Calculated properties

Compound	Space group	Case	measured	Functional	Remark	Result
SnZnO₂	P6̄m2, #187	-	-	DFT (PBE)	-	mean atomic volume 15.8 A^3/atom
MgNb₂O₆ (magnesium niobate)	P4₂/mnm, #136	biaxial ε∥ = -1%, (001) plane	unstrained MgNb2O6 (Pbcn): optical gap = 4.2 eV (single crystal, 15 K, optical absorption edge)	DFT (PBE)	-	computed direct band gap 2.316 eV
Li₃Ga	Fm3̄m, #225	-	-	DFT (PBE)	-	mean atomic volume 16.2 A^3/atom
TaNbC2	Fd-3m	-	-	rVV10	doubtful: it includes the strain energy of another functional's geometry	energy relative to the ordered R3̄m structure -0.173 meV per atom
NbO₂ (niobium dioxide)	P4₂/mnm, #136	at the lattice parameters of RuO₂	unstrained NbO2 (I41/a): band gap = 0.88 eV	DFT (LDA)	-	computed band gap 0.00 eV
Ba₂MnInF₉	P2₁, #4	-	-	PBE+U	-	mean atomic volume 17.0 A^3/atom
AlAs	Pa-3	-	AlAs (F-43m): bulk modulus = 78.1 GPa	GFN1-xTB (tight binding)	-	bulk elastic modulus 67 GPa
SnHfO₄	Cmmm, #65	-	-	DFT (PBEsol)	-	bulk elastic modulus 209 GPa